Simulation summary

When niobium (Nb) (-1.6% biaxial strain in the (110) plane) is calculated with r²SCAN+rVV10, the density of states within about 0.2 eV of the Fermi level is 1.461 states/eV per atom, the mean Fermi velocity is 5.774 10⁵ m/s, the energy relative to the unstrained cell is 4.654 meV/atom and the mean in-plane stress, positive in tension is -2.454 GPa.

When Eu2Zn2GeSn (space group P-6m2) is calculated with HSE06 (remark: doubtful: it relaxed to a cell whose proportions differ from the given one's by over 8%), the formation energy is -0.6 eV/atom.

When CdZn2Te3 (space group Cmc2_1) is calculated with PBEsol, the hole mass (harmonic mean over directions) is 0.203 m_e.

We ran PBEsol on Pt4Hf2Mg2SbAs3 (space group C2) (-2.4% biaxial strain in the (001) plane) and found that its volume is 19 Å³/atom.

When GaCrCu2O4 (space group P-3m1) (spins up-up-down) is calculated with BLYP, the magnetic moment is 0.1 μB/atom.

We ran PBEsol on GaHgInF6 (space group P312) and found that its volume is 17 Å³/atom.

We ran r2SCAN on SbAl4PAs4 (space group Imm2) (at 6 GPa) and found that its density of states within about 0.2 eV of the Fermi level is 0.271 states/eV per atom.

When γ′-trinickel aluminide is calculated with PBEsol, the elastic constant C12 is 170.1 GPa, the elastic constant C44 is 146.3 GPa, the largest spin moment on one atom is 0.252 μB, the Poisson's ratio (Hill average) is 0.297, the longitudinal speed of sound in a polycrystal is 6.550 km/s and the transverse speed of sound in a polycrystal is 3.521 km/s. Experimentally, it has a C12 of 149 GPa (L1_2, extrapolated to 0 K), a C44 of 125.8 GPa (cubic L12, single crystal), an ordered moment of 0.075 μB (cubic Cu3Au type (L1_2), for Ni, magnetisation) and a Poisson's ratio of 0.305 (cubic L12, ceramic, 300 K).

We ran LDA on Cu2PtMn (space group P4/mmm) (at 10 GPa) and found that its volume is 12 Å³/atom.

When SnMoSe4 (space group C2/m) is calculated with TASK, the reflectance at 589 nm is 26.00 %, the refractive index at 589 nm is 2.040, the extinction coefficient at 589 nm is 1.336, the refractive index at 193 nm is 2.125 and the extinction coefficient at 193 nm is 1.938.

We ran PBEsol on PbRhSc (space group Pnma) and found that its volume is 20 Å³/atom.

When Mn2Ca3N4 (space group C2/m) (spins alternating (010) planes) is calculated with SOGGA, the magnetic moment is 0.0 μB/atom.